CuAgAs2S2 [P21/c], 2/2 superlattice / PET-OMAD-S (machine-learned potential) / volume 20.7 Å³ per atom
tetragonal Pt2Si / AM05 / volume 15.2 Å³ per atom [experiment: volume 15.49 Å³/atom (diffraction)]
CdI2-type SiS2 [P-3m1] / r²SCAN+D3(BJ) / volume 18.1 Å³ per atom [experiment: SiS2 (I-42d): volume 21.34 Å³/atom (diffraction)]
ordered TiZn0.5Cd0.5Mg2 [P4/mmm], 2/2 superlattice / SevenNet-0 (machine-learned potential) / volume 19.4 Å³ per atom
Pb3SnSeSTe2 [Pm], 2/2 superlattice / r²SCAN / volume 31.1 Å³ per atom
HfPdSi [Pnma] / HISS / volume 15.9 Å³ per atom [experiment: volume 16.05 Å³/atom (diffraction)]
ordered Y2CSe0.5S0.5 [R3m], 2/2 superlattice / r²SCAN / volume 19.7 Å³ per atom
AgLaPdPtAl2 [P2/c], 2/2 superlattice / N12 / volume 19.0 Å³ per atom